DFT results

HSEsol predicts that BIBO (bismuth triborate) has a calculated lowest direct bandgap of 5.84 eV. MS2 gives Cu12Sb4S13 tetrahedrite a lattice parameter along the a axis of 10.269 angstrom. When Cu12Sb4S13 (I-43m) is measured, a = 10.34 Å (tetrahedrite). SCAN gives perovskite BaZrS3 [Pnma] a formation energy per atom of -2.15 eV per atom. r2SCAN meta-GGA gives MnPd [Pm-3m] a V/N of 14.7 Å^3/atom. Experimentally, MnPd (Pm-3m) has a volume of 15.63 Å³/atom (diffraction). HSEsol gives α-silver gallium oxide a C33 of 486 GPa, a C44 of 14.0 GPa and a C66 of 86.7 GPa. PBE0 gives rynersonite (calcium metatantalate) a lattice parameter along the a axis of 11.097 angstrom, a b-axis length of 7.506 angstrom and a lattice constant c of 5.377 angstrom. Experimentally, it has a = 11.068, b = 7.505, c = 5.378 Å (diffraction, on the paper's own axes). vdW-DF3-opt2 gives β′-Ni2TiAl a spin moment of nickel of 0.00 μB. B3LYP predicts that rock-salt PbSe [Fm-3m] (remark: negative for an imaginary frequency, so the structure is unstable in this method) has a zone-centre transverse optical phonon frequency of -44.0 1/cm. Measurements on PbSe (Fm-3m) find a zone-centre TO phonon of 44 cm⁻¹ (300 K). vdW-DF-cx predicts that 2H-tin disulfide has a K0 of 33 GPa. Measurements on it find a bulk modulus of 29 GPa (berndtite, single crystal, isothermal, linear P-V fit to 5 GPa, static compression). r2SCANh gives CdCl2-type cobalt chloride a formation energy per atom of -1.24 eV per atom. In experiments on CoCl2 (R-3m), the formation enthalpy is -312.5 kJ/mol (hexagonal, 298 K). revPBE+D3 predicts that C16 Zr2Ni [I4/mcm, no. 140] has a V/N of 17.4 Å^3/atom. When it is measured, the volume is 18.32 Å³/atom (diffraction). PBE+U gives RbCu2VS4 [Ama2, no. 40] a V/N of 24.0 Å^3/atom. In experiments on RbCu2VS4 (Ama2), the volume is 22.71 Å³/atom (293 K, diffraction). rVV10 gives chalcopyrite copper indium telluride a K0 of 43 GPa. Experimentally, it has a bulk modulus of 45 GPa (at room temperature). HSE06+D3 predicts that TaCl4 [C2/m] has a formation energy per atom of -1.48 eV per atom. Measurements on it find a formation enthalpy of -705 kJ/mol (monoclinic, 298 K). r2SCANh predicts that iron phosphorus trisulfide [C2/m, no. 12] (geometry: r2SCAN-rVV10) has a calculated lowest direct bandgap of 2.11 eV. r2SCAN meta-GGA predicts that TiAu2 [I4/mmm, no. 139] has a spin moment of titanium of 0.65 μB. r2SCAN+D4 predicts that gamma-copper(I) iodide has a C33 of 58.2 GPa, a C44 of 22.9 GPa and a C66 of 22.9 GPa. Measurements on it find a C44 of 18.2 GPa (sphalerite). PBE0 gives wurtzite magnesium telluride a calculated band gap of 3.95 eV. In experiments on it, the band gap is 3.49 eV (β, wurtzite, direct). MS2 predicts that Heusler Ni2HfSn has a V/N of 14.7 Å^3/atom. Experiment gives it a volume of 15.19 Å³/atom (diffraction). revPBE gives HfMo2 [Fd-3m] a formation energy per atom of -0.17 eV per atom. As measured, HfMo2 (Fd-3m) has a formation enthalpy of -19.2 kJ/mol, or -0.06633 eV/atom (powder, high-temperature direct synthesis calorimetry). PET-OMat (a learned potential that was trained on PBE), at its own relaxed structure and not DFT's gives GdPt2 [Fd-3m, no. 227] a V/N of 19.2 Å^3/atom. When it is measured, the volume is 18.54 Å³/atom (diffraction). r2SCANh gives BaZnF4 [Cmc21] a calculated lowest direct bandgap of 6.63 eV. r2SCAN+D4 gives CeRhIn5 [P4/mmm] a lattice parameter along the a axis of 4.668 angstrom and a lattice constant c of 7.503 angstrom. In the lab, it shows a = 4.656, c = 7.542 Å (tetragonal). revPBE+D3 predicts that potassium hexafluoroyttrate [P21/c, no. 14] has a lattice parameter along the a axis of 6.403 angstrom, a b-axis length of 6.653 angstrom, a lattice constant c of 11.104 angstrom and a lattice angle β of 124.54 °. In experiments on it, a = 6.338, b = 6.543 Å (single crystal, single-crystal X-ray diffraction, on the paper's own axes). r2SCAN+rVV10, corrected for spin-orbit coupling gives Na3WO4Cl [P4/nmm, no. 129] a formation energy per atom of -2.29 eV per atom. r2SCAN+D3 gives orthorhombic cesium lead bromide a calculated lowest direct bandgap of 2.39 eV. optB86b-vdW predicts that alpha-NiS [P63/mmc] has a V/N of 13.2 Å^3/atom. Experiment gives NiS (P63/mmc) a volume of 13.71 Å³/atom (300 K, diffraction). HSE06 hybrid DFT gives sodium indate [R-3m, no. 166] a V/N of 12.4 Å^3/atom. HSE06+D3 predicts that EuMg2Sb2 [P-3m1, no. 164] has a spin moment of europium of 6.95 μB. RPBE gives NaCeP2Se6 [P21/c, no. 14] a magnetic moment per atom of 0.10 Bohr magnetons per atom. revTPSS gives C40 NbSi2 [P6222] a V/N of 14.4 Å^3/atom. Experiment gives NbSi2 (P6222) a volume of 14.60 Å³/atom (diffraction). DFT-LDA gives LiBa4Ta3O12 [P63mc] a lattice parameter along the a axis of 5.706 angstrom and a lattice constant c of 18.830 angstrom. Experiment gives LiBa4Ta3O12 (P63mc) a = 5.802, c = 19.085 Å (8H perovskite).